Calculated properties

According to GGA-PBE, chalcopyrite MgN2Si (I-42d, No. 122) (pressurized to 2.5 GPa) has a volume of 10.6 Å³ per atom. At the LDA (VWN) level, 3R-MoS2 (R3m) (+2.25% shear strain between [0001] and [11-20]) shows a hole mass (harmonic mean over directions) of 0.686 m_e. Measurements on unstrained MoS2 (2H, P63/mmc) find a hole mass of 0.8 m_e (in the basal plane, 20 K, ARPES).